We ran GGA-PBEsol on hexagonal Li₃As (No. 191) and found that its mass density is 1.869 g/cm3, its average nearest-neighbor distance is 2.516 Å, its cell parameter a is 4.484 Å, its lattice constant c is 4.887 Å and its average distance from the As site to its 8 nearest neighbors is 2.552 Å. Experimentally, Li3As (hexagonal, P63/mmc) has a density of 2.42 g/cm³ (calculated density).
When Cu2SSe (P3m1) (-1.5% biaxial strain in the (0001) plane) is calculated with SevenNet-0 (machine-learned potential), the strain energy is 3.290 meV/atom and the average in-plane stress (tensile positive) is -1.638 GPa.
When rocksalt SrS (No. 225) ((110) in-plane biaxial strain of +3.6%) is calculated with HSE, the calculated E_gap is 3.39 eV. In experiments on unstrained SrS (Fm-3m), the band gap is 4.1 eV (298 K).
When trigonal Al₂PAs (No. 156) ((112̄0) in-plane biaxial strain of -4.5%) is calculated with GGA-PBEsol, the me* is 0.34 m₀.
We ran GLLB-SC on SnGe3S2Se2 (Pm) (+1.6% biaxial strain in the (001) plane) and found that its calculated lowest direct band-gap energy E_dir is 1.714 eV.
We ran DFT-LDA on a nanosheet of ZrS₂ (uniaxial Δa/a0 = +1.5%, with a the shortest lattice vector) and found that its CBM depth below vacuum is 5.51 eV.
When 4H-SnS2 (P63mc) is calculated with rev-vdW-DF2, the cell parameter a is 3.685 Å, the lattice constant c is 11.76 Å, the mass density is 4.390 g/cm3 and the average nearest-neighbor distance is 2.594 Å. In experiments on SnS2 (P63mc), a = 3.647, c = 11.811 Å (4-layer polytype). In experiments on SnS2 (P-3m1), the density is 4.5 g/cm³ (288 to 298 K).
When L12 LaPb3 (Pm-3m) is calculated with PBE+D3, the D(E) averaged from about 0.2 eV below to about 0.2 eV above EF is 0.625 states/eV per atom, the isotropic shear modulus μ (Hill approximation) is 20.60 GPa, the modulus of elasticity (Hill average) is 54.31 GPa, the elastic tensor component C11 is 68.11 GPa, the elastic tensor component C12 is 40.66 GPa and the elastic tensor component C44 is 27.04 GPa.
When rhombohedral Li₄CaCdSn₂ (No. 166) (fixed Li₄CaCdGe₂ cell) is calculated with GGA-PBE, the calculated E_gap is 0.00 eV.
We ran PBE0 on Te2Ta2O9 (Fdd2) and found that its calculated E_gap is 4.79 eV.
We ran HSE06@PBE on tetragonal Mg₂HfSnO₆ (No. 87) and found that its calculated lowest direct band-gap energy E_dir is 3.739 eV.
When alpha-MoSi2 (I4/mmm) (+0.75% biaxial strain in the (110) plane) is calculated with GGA-PBE, the lowest zone-centre optic mode frequency (negative when imaginary) is 253.3 cm⁻¹.
We ran GGA-PBE on orthorhombic Ge₂ZrHfO₆ (No. 25) (remark: doubtful) and found that its hole effective mass (harmonic mean over directions) is 0.729 m₀.
We ran GGA-PBEsol on monoclinic MgZn₇O₈ (No. 8) (under uniaxial strain of +1% in the [100] direction) and found that its me* is 0.17 m₀.
We ran r²SCAN on trigonal TaMoN₂ (No. 156) (remark: doubtful: it includes the strain energy of another functional's geometry) and found that its enthalpy of formation is -0.57 eV atom⁻¹.
We ran PET-OMat-S (machine-learned potential) on HfZr2VS8 (P3m1) (remark: doubtful: it includes the strain energy of another functional's geometry) and found that its enthalpy of formation is -1.33 eV atom⁻¹.
When rhombohedral Cd₂Zn₅O₇ (No. 160) is calculated with vdW-DF-cx, the enthalpy of formation is -1.52 eV atom⁻¹.
When hexagonal ThZn₂ (No. 191) (sheared by +1.2% between the [11̄00] and [112̄0] axes) is calculated with GGA-PBEsol, the D(E) averaged from about 0.2 eV below to about 0.2 eV above EF is 0.995 states/eV per atom, the strain energy is 0.493 meV/atom and the shear component of the stress tensor is 0.647 GPa.
We ran GGA-PBEsol on rhombohedral Zn₃InScO₆ (No. 160) (fixed Zn₃InAlO₆ cell) and found that its hole effective mass (harmonic mean over directions) is 1.230 m₀.
We ran GGA-PBEsol on orthorhombic Cu₂GeTe₃ (No. 44) ((100) in-plane biaxial strain of -2%) and found that its atomic volume is 25.7 A^3/atom.
When rhombohedral Li₃BiS₃ (No. 161) is calculated with GGA-PBEsol, the mass density is 4.054 g/cm3, the average nearest-neighbor distance is 2.412 Å, the cell parameter a is 10.75 Å, the lattice constant c is 8.008 Å and the average distance from the S site to its 5 nearest neighbors is 2.481 Å.
We ran GGA-PBEsol on orthorhombic Ta₂O₅ (No. 59) (remark: doubtful: it includes the strain energy of another functional's geometry) and found that its enthalpy of formation is -2.89 eV atom⁻¹. In experiments on Ta2O5 (phase not stated), the formation enthalpy is -2100 kJ/mol (298 K).
We ran DFT-LDA on CuRhAl2 (P4/mmm) and found that its D(E) averaged from about 0.2 eV below to about 0.2 eV above EF is 0.348 states/eV per atom and its mean Fermi speed is 7.091 10⁵ m/s.
We ran PBE+U on cubic Gd₄CoAl (No. 216) and found that its magnetization M is 4.93 μ_B/atom.
When trigonal InGaPAs (No. 156) (under uniaxial strain of +2.25% in the [0001] direction) is calculated with GW (G0W0 from PBE), the calculated E_gap is 0.69 eV.
When NaCl-type LiI is calculated with GGA-PBE, the isotropic shear modulus μ (Hill approximation) is 13.40 GPa, the modulus of elasticity (Hill average) is 32.68 GPa, the elastic tensor component C11 is 34.81 GPa, the elastic tensor component C12 is 11.67 GPa and the elastic tensor component C44 is 14.78 GPa. Measurements on it find a shear modulus of 10.89 GPa (NaCl structure, polycrystal, 298 K, Voigt-Reuss-Hill average of single-crystal constants, from single-crystal elastic constants), a Young's modulus of 27.45 GPa (NaCl structure, polycrystal, 298 K, Voigt-Reuss-Hill average of single-crystal constants, from single-crystal elastic constants), a C11 of 28.5 GPa (300 K), a C12 of 14 GPa (NaCl type, 298 K, adiabatic) and a C44 of 13.5 GPa (rock salt, single crystal).
We ran GGA-PBE on trigonal Sn₅Si₇ (No. 156) ((101̄0) in-plane biaxial strain of +1.6%) and found that its atomic volume is 27.0 A^3/atom.
We ran MS2 on orthorhombic Ga₂In₃AlN₆ (No. 38) (remark: doubtful: it includes the strain energy of another functional's geometry) and found that its enthalpy of formation is -0.03 eV atom⁻¹.
When rhombohedral Sb (under uniaxial strain of +1% in the [112̄0] direction) is calculated with DFT-LDA (remark: doubtful), the D(E) averaged from about 0.2 eV below to about 0.2 eV above EF is 0.061 states/eV per atom.
We ran GGA-PBEsol on ilmenite-type CaSnO₃ (under uniaxial strain of +0.5% in the [0001] direction) and found that its mean transverse strain ε_trans is -0.107 %.
When a sheet of PbO (+1% biaxial strain in its plane) is calculated with HSE06@PBE, the CBM depth below vacuum is 1.96 eV.
We ran GGA-PBEsol on orthorhombic HfSnO₄ (No. 65) ((001) in-plane biaxial strain of +3%) (remark: without LO-TO splitting) and found that its maximum zone-center phonon frequency (no LO-TO splitting) is 710 cm⁻¹.